{"compound": "hexagonal diamond Si", "space_group": "#194", "system": "+1% [0001] uniaxial strain", "method": "LDA", "mean atomic volume [A^3/atom]": 20, "measured": "unstrained Si (Fd-3m): volume = 20.02 Å³/atom (298 K, diffraction)"}
{"compound": "AgBaSeF", "space_group": "#129", "system": "+3% [100] uniaxial strain", "method": "HSE", "c [Å]": 9.345, "ρ [g/cc]": 6.222, "average nearest-neighbour interatomic distance [Å]": 2.701, "minimum first-shell distance around Ba [Å]": 2.639, "maximum first-shell bond length around barium [Å]": 2.684, "mean transverse normal strain [%]": -0.915}
{"compound": "InLaSiGe", "space_group": "#156", "method": "MACE-MPA-0 (machine-learned potential)", "polycrystalline transverse sound velocity [km/s]": 1.898, "Debye temperature Θ_D from the average sound velocity [K]": 218.5}
{"compound": "BaAs₂InS₄", "space_group": "#23", "method": "HISS", "calculated bandgap [eV]": 0.0}